compound; symmetry; system; theory; result; measured
trigonal Ag₂PdY₃; P3̄m1; -; HSE12s; calculated E_gap 0.00 eV; -
tetragonal InZnAu₄La; I4̄m2; -; PBEsol; "D_calc 13.47 g/cc; nearest-neighbor distance averaged over all atoms 2.799 angstrom; lattice parameter a 7.077 angstrom; cell length c 5.451 angstrom; mean La-site bond distance (CN = 20) 3.468 angstrom"; -
cubic NaCs₃S; Pm3̄m; -; PET-MAD-S 1.6 (machine-learned potential); average volume per atom 64.3 Å3/atom; -
orthorhombic GaNiMo; Imma; -; SOGGA; average volume per atom 12.7 Å3/atom; -
orthorhombic Ga₅PAs₂Sb₂; Imm2; -; HSE12s; "calculated direct gap E_g,dir 0.893 eV; harmonic average of the effective mass of holes over crystal directions 0.131 mₑ; G_VRH 44.30 GPa; polycrystalline Young's modulus (Hill) 109.0 GPa; polycrystalline Poisson's ratio ν (Hill average) 0.231; empirical Vickers hardness estimate 6.689 GPa"; -
orthorhombic PbAg₂SeTe₂; Cmc2₁; -; PBEsol; average volume per atom 31.6 Å3/atom; -
trigonal Rh₂Zn₇; P3̄1m; -; r2SCAN; DOS near E_F (about ±0.2 eV) 0.568 states/eV per atom; -
monoclinic Ti₂CaS₅; C2; -; r2SCAN; enthalpy of formation -1.58 eV atom⁻¹; -
1T-TiSe2; P-3m1; +3.6% uniaxial strain along [11-20]; vdW-DF3-opt2; average volume per atom 21.8 Å3/atom; unstrained TiSe2 (P-3m1): volume 21.60 Å³/atom (diffraction)
cubic RhFe₂; Fd3̄m; -; r2SCAN; lowest zone-centre optic mode frequency (negative when imaginary) 71.59 1/cm; -
orthorhombic PtRh₃Ir₂Ti₂; Fmmm; -; HSEsol; "DOS near E_F (about ±0.4 eV) 0.416 states/eV per atom; maximum zone-centre vibrational frequency of the computational cell 277.8 1/cm; enthalpy of mixing ΔH_mix from the P4/mmm end members TiIrPt₂ and TiIrRh₂ -31.56 meV atom⁻¹"; -
rhombohedral MoNb₃S₈; R3m; -; SOGGA11; DOS near E_F (about ±0.4 eV) 0.644 states/eV per atom; -